mBEEF gives A15 Nb3Ga in #223 a density of states within about 0.2 eV of the Fermi level of 1.384 states/eV per atom. PBEsol gives η-Ti3N2 in #166 (at 20 GPa) a volume of 10.1 Å³ per atom. r²SCAN predicts that HfZrCu2 in P4mm (remark: without LO-TO splitting) has a highest zone-center phonon frequency of 205 cm⁻¹. As measured, unstrained V3Si (Pm-3n) has a band gap of 0 eV (a metal, no gap). r²SCAN predicts that A15 V3Si in Pm-3n (-1% uniaxial strain along [110]) has a calculated band gap of 0.00 eV. r²SCAN predicts that BaMnSn in #129 (remark: doubtful: it includes the strain energy of another functional's geometry) has a formation energy of -0.55 eV per atom. PBEsol predicts that KAg2RhF6 in #148 (on the lattice of RbAg2RhF6) has a lowest optical phonon at the zone centre (negative if imaginary) of 59.85 cm⁻¹, a mean electronic relative permittivity of 3.093, a long-wavelength refractive index (mean over directions) of 1.759 and a birefringence (extraordinary less ordinary index) of -0.001. In the lab, Mg2SiO4 (Fd-3m) shows a = 8.09 Å (spinel) and a density of 3.563 g/cm³ (ringwoodite). r²SCAN gives ringwoodite (magnesium orthosilicate) a lattice constant a of 8.052 Å, a density of 3.580 g/cm³, a mean distance to the nearest neighbour of 1.778 Å, a shortest distance from Si to its first shell of neighbours of 1.665 Å and a longest distance from Si to its first shell of neighbours of 1.665 Å. MACE-MPA-0 (machine-learned potential) predicts that YRhPt in #74 has a volume of 18.6 Å³ per atom. HSE06 predicts that SbOBr in P4/nmm (remark: doubtful: it relaxed to a cell whose proportions differ from the given one's by over 8%) has a volume of 22.2 Å³ per atom. r²SCAN gives Zr4Zn3In in #123 a resistivity from phonons at 300 K (in the basal plane) of 36.16 μΩ cm, a resistivity from phonons at 300 K (along c) of 43.28 μΩ cm, an electron-phonon coupling constant λ of 0.441 and an electrons' mean free path at 300 K of 4.741 nm. SOGGA11 predicts that SrZn2P2 in #139 has a hole mass (harmonic mean over directions) of 0.298 m_e, a shear modulus (Hill average) of 13.27 GPa, a Young's modulus (Hill average) of 36.70 GPa, an elastic constant C11 of 124.4 GPa and an elastic constant C12 of 14.54 GPa. PBEsol gives PdPt7In4 in #2 a density of states within about 0.4 eV of the Fermi level of 0.381 states/eV per atom, a shear modulus (Hill average) of 59.17 GPa, a Young's modulus (Hill average) of 161.2 GPa, a highest zone-centre vibration of the computed cell of 191.0 cm⁻¹, an energy of mixing from Pd2In and Pt2In in the C2/m structure of -9.501 meV/atom and a Poisson's ratio (Hill average) of 0.363. r²SCAN predicts that Ca2MnO3 in P-3m1 (remark: without LO-TO splitting) has a highest zone-center phonon frequency of 521 cm⁻¹. LDA predicts that Ag2CdSnS4 in Pm has a calculated band gap of 0.00 eV. HSE06 gives ordered AlAs0.75Sb0.25 in #156 a calculated smallest direct gap of 1.315 eV. HSE12 gives La3AuIn2 in #123 a volume of 29.6 Å³ per atom.